Simulation summary

Compound, Space group, Case, Method, Remark, Result, experiment
SnPbSi2O8, Pmmm, fixed SnGeSi2O8 cell, PBEsol, -, conduction-band effective mass 0.32 m_e, -
NiV2O6, -, "freestanding sheet, strained +0.5% along both in-plane axes", PBEsol, -, hole effective mass (harmonic mean over directions) 2.556 m_e; highest spin magnetic moment among all atomic sites 1.453 μB; E_strain 0.013 meV atom⁻¹; mean in-plane 2D stress (positive = tensile) 0.366 N/m, -
CoNiGeSi, Pm, [100] axis strained uniaxially by -2.4%, r2SCAN, -, density of states within about 0.2 eV of the Fermi energy 0.274 states/eV per atom, -
LiGaGe, P6_3mc, +1% equibiaxial strain in (0001), rSCAN, doubtful, density of states within about 0.2 eV of the Fermi energy 0.034 states/eV per atom, -
Pt7Au, Fm-3m, -, PBE, -, density 20.50 g/cm3; average distance from each atom to its closest neighbor 2.818 Å; lattice constant a 7.970 Å; mean distance between the gold site and the 12 closest atoms 2.818 Å, -
LiAuRe2O8, I-4, -, PBEsol, -, formation energy per atom -1.40 eV per atom, -
Ga4Al2P5As, Cm, +1% equibiaxial strain in (001), HSE06@PBE, -, calculated smallest valence-to-conduction band gap at the same k-point 2.079 eV, -
TiHfCN, P4/mmm, -, r2SCAN, -, formation energy per atom -1.58 eV per atom, -
Hf4Zr3Mn, Pmm2, shear strain of +1.12% between the [001] and [010] directions, BLYP, -, net magnetic moment μ 0.42 Bohr magnetons per atom, -
cubic ZrC, -, -, revPBE, -, density of states within about 0.2 eV of the Fermi energy 0.151 states/eV per atom; mean carrier speed at the Fermi energy 5.648 10⁵ m/s, -
hexagonal close-packed K, -, -, r2SCAN, doubtful: it includes the strain energy of another functional's geometry, energy relative to bcc -6.52 meV atom⁻¹, -
V2S2O11, C2/c, -, PBE+U, -, highest spin magnetic moment among all atomic sites 0.000 μB, -
LaAuAl3, I4mm, -, LDA, -, calculated bandgap energy 0.00 eV, "band gap = 0 eV (a metal, no gap)"
tetrataenite (NiFe), -, P4/mmm before relaxation, PBE, -, net magnetic moment μ 1.58 Bohr magnetons per atom, "NiFe (alloy, Fm-3m): saturation moment per atom = 1.64 μB (magnetic induction)"
Sc3AlN4, I4/mmm, -0.5% equibiaxial strain in (001), PBEsol, -, lattice strain perpendicular to the (001) planes 0.295 %, -
Zr3HfO8, P-4m2, -1% equibiaxial strain in (001), PET-OMat-S (machine-learned potential), -, E_strain 3.948 meV atom⁻¹; average of the two in-plane principal stresses (tension taken as positive) -5.575 GPa, -